First-principles data

Compound	Space group	Case	observed	Method	Remark	Result
lanthanum yttrium iron carbide LaY$_3$Fe$_4$C$_4$	No. 107	-	-	vdW-DF3-opt1	-	DOS within ~0.4 eV of E$_F$ 0.858 states/eV per atom
lithium zinc aluminum sulfide LiZn$_2$AlS$_4$	No. 121	-	-	HSE06	-	computed band gap E$_g$ 4.1 eV
stannite Ag$_2$ZnGeSe$_4$	-	-	-	PET-OMat-S (machine-learned potential)	-	wavenumber of the lowest-lying optical phonon at the Brillouin zone centre (negative if imaginary) 37.20 cm-1
K$_2$Lu$_4$TaNbO$_{12}$	No. 8	-	-	r²SCAN+D3(BJ)	doubtful	electron band mass 2.99 m_0
Ca2AuB	R3m	on the lattice of Ca2IrB	-	mBEEF	doubtful	mean Fermi velocity ⟨v$_F$⟩ 4.215 10⁵ m/s
intermetallic HfPt$_2$	No. 63	-	-	HSE06	-	formation energy -1.2 eV/atom
germanium dioxide	No. 141	-	GeO2 (rutile, P42/mnm): band gap = 4.6 eV (single crystal, spectroscopic ellipsometry)	PBEsol	-	computed E$_g$^dir 2.917 eV
3R-gallium selenide	-	-	band gap = 2.01 eV (295 K, photoluminescence peak)	r²SCAN+rVV10	-	computed E$_g$^dir 1.386 eV
boron arsenide	No. 166	-	BAs (cubic (zinc blende), F-43m): band gap = 1.82 eV (single crystal, 300 K, UV-visible absorption)	B3PW91	-	computed band gap E$_g$ 1.4 eV
Ti2AuAgAl2	P-6m2	-	-	LDA	-	DOS within ~0.2 eV of E$_F$ 0.923 states/eV per atom
BaAu2Ga2	I4/mmm	+2.25% uniaxial strain along [001], other dimensions held	-	HSE06	-	computed band gap E$_g$ 0.0 eV
intermetallic CaBi	No. 194	ε$_{biax}$ = +0.8% in the (0001) plane	-	HSE06	-	cell volume per atom 35 A^3/atom
copper gallium diselenide	No. 121	-	CuGaSe2 (I-42d): electronic permittivity = 7.3 (298 K, from refractive index squared); CuGaSe2 (chalcopyrite, I-42d): refractive index = 2.72	r²SCAN+D4	-	orientationally averaged electronic relative permittivity ε$_r$,∞ 7.170; long-wavelength index of refraction (isotropic average) 2.678
Hg2AsI2	P-1	at 4 GPa	-	r²SCAN+D3(BJ)	without LO-TO splitting	top zone-centre optical mode 259 cm-1
BaSc$_2$S$_2$Se$_2$	No. 66	-	-	r2SCAN	-	total (electronic + ionic) dielectric constant 9
intermetallic Mo$_3$Ru$_2$Ni	No. 187	-	-	RPA@r²SCAN	-	formation energy 0.1 eV/atom
CaNi3Al2	P6/mmm	-	-	LDA	-	C44 79.62 GPa; ν$_H$ 0.258; v$_L$ (polycrystal) 6.581 km s⁻¹; transverse elastic wave velocity in the polycrystal 3.759 km s⁻¹; θ$_D$^el 515.4 K
Cs2YbCl4	I4/mmm	at 3 GPa	-	HSE06	-	cell volume per atom 33 A^3/atom
intermetallic Sc$_2$CoIn	No. 123	ε$_{biax}$ = -1.5% in the (100) plane	-	HSE06	-	net magnetization 0.3 Bohr magnetons per atom
Ca$_2$Ag$_2$SeTeF$_2$	No. 99	-	-	PET-MAD-S 1.6 (machine-learned potential)	-	bulk elastic modulus 60 GPa
dinickel silicide	No. 129	-	-	MN15-L	doubtful: the average over energy may be far from the value at the Fermi level itself, and can even change the other way	DOS within ~0.2 eV of E$_F$ 0.200 states/eV per atom
intermetallic Sr$_4$Cd	No. 221	-	-	HSE06	-	wavenumber of the lowest-lying optical phonon at the Brillouin zone centre (negative if imaginary) 23.33 cm-1
Ga$_2$AlPSb$_2$	No. 44	-	-	PBEsol	doubtful: the gap is so narrow that the bands may be inverted	electron band mass 0.04 m_0
intermetallic Ta$_4$Nb$_3$	No. 166	-	-	PET-OMAD-S (machine-learned potential)	-	wavenumber of the lowest-lying optical phonon at the Brillouin zone centre (negative if imaginary) 65.94 cm-1
scandium cobalt boride ScCo$_3$B$_2$	No. 191	-	-	WC	-	DOS within ~0.4 eV of E$_F$ 0.612 states/eV per atom
magnesium zinc selenide Mg$_3$Zn$_2$Se$_5$	No. 119	uniaxial strain ε = +3% along [110]	-	optB88-vdW	-	cell volume per atom 26 A^3/atom
KTl2InBr4	P2/m	-	-	PBE0	-	computed band gap E$_g$ 3.2 eV
intermetallic SrCa$_3$Ag	No. 221	-	-	BEEF-vdW	-	shear modulus (VRH average) 10.29 GPa; aggregate Young's modulus Y (VRH) 26.10 GPa; C11 40.33 GPa; C12 8.05 GPa; C44 7.55 GPa; ν$_H$ 0.269
cobalt germanide Co$_3$Ge	No. 139	-	-	PBEsol	-	wavenumber of the lowest-lying optical phonon at the Brillouin zone centre (negative if imaginary) 195.4 cm-1
In$_4$Al$_2$NSb$_5$	No. 6	-	-	PBEsol	-	computed band gap E$_g$ 0.0 eV
Be$_2$Zn$_3$CdSe$_2$Te$_4$	No. 5	uniaxial strain ε = +2% along [100]	-	PET-OMat-S (machine-learned potential)	-	cell volume per atom 26 A^3/atom
BaAgGa3	Fmm2	-	-	MACE-MPA-0 (machine-learned potential)	-	cell volume per atom 24 A^3/atom